First-principles data

compound	symmetry	functional	volume [Å³/atom]	experiment
monoclinic VCl2F2	P2/c, No. 13	r²SCAN+rVV10	18.9	-
tetragonal HfTaIr6	P4/mmm, No. 123	DFT-PBE	15.3	-
hexagonal Rb3MoBr6	P6322, No. 182	r²SCAN+rVV10	43.3	-
orthorhombic K6Po2Te	Immm, No. 71	r²SCAN+rVV10	46.6	-
orthorhombic AlOF	Pmmn, No. 59	HSE06+D3	9.7	-
CaCd2	P6/mmm	DFT-r2SCAN	25.9	-
tetragonal Li5MnN4	P-4m2, No. 115	DFT-r2SCAN	9.8	-
trigonal Ni2Si3	P-3m1, No. 164	DFT (LDA)	12.2	-
tetragonal KMg2AlS4	I-42m, No. 121	HSEsol	22.6	-
Li5AlO4	Pmmn	DFT-r2SCAN	9.2	volume = 9.35 Å³/atom (diffraction)
cubic EuB6	Pm-3m, No. 221	DFT-PBE	10.2	volume = 10.51 Å³/atom (diffraction)
monoclinic Fr4SnTe2Se	Cm, No. 8	r²SCAN+rVV10	50.9	-
cubic CaPbFe2O6	Fm-3m, No. 225	r²SCAN+rVV10	10.9	-
monoclinic BaCuScS3	P21/m, No. 11	HSEsol	21.6	-
NaCuO2	R-3m	DFT-r2SCAN	10.0	NaCuO2 (C2/m): volume = 11.45 Å³/atom (diffraction)
tetragonal KFeO3	P4mm, No. 99	DFT-r2SCAN	12.8	-
monoclinic LaThTeBr5	Pm, No. 6	rev-vdW-DF2	31.2	-
cubic Ho3Au3Sb4	I-43d, No. 220	DFT-PBE	24.4	-
rhombohedral CeLuNp2O6	R3, No. 146	DFT-r2SCAN	15.7	-
orthorhombic Li3MnPS	I212121, No. 24	DFT-r2SCAN	16.2	-
tetragonal Pb2MgBr2F4	P4mm, No. 99	r²SCAN+rVV10	22.7	-
K2MgFeH6	Fm-3m	DFT-r2SCAN	10.8	-
orthorhombic Mn2CrVO8	Immm, No. 71	r²SCAN+U	9.5	-
orthorhombic RbMgMnSb2	Cmme, No. 67	DFT-r2SCAN	31.7	-
Ca3Fe2Si3O12	Ia-3d	DFT-r2SCAN	10.9	volume = 10.97 Å³/atom (293 K, diffraction)
trigonal Hf2BF2	P-3m1, No. 164	r²SCAN+rVV10	13.0	-
Ce3GaAlSi4	Amm2	DFT-r2SCAN	21.3	-
Cs2AuSb	Cmcm	DFT-r2SCAN	42.6	-
delafossite AgAlO2	R-3m	DFT-PBE	11.4	AgAlO2 (P63/mmc): volume = 11.09 Å³/atom (diffraction)
monoclinic Hf2GeO6	P21/c, No. 14	DFT-PBE	11.3	-
MnRuO3	R-3	r²SCAN+U	10.9	-
TeO2	P21	DFT-r2SCAN	15.9	TeO2 (P41212): volume = 14.70 Å³/atom (diffraction)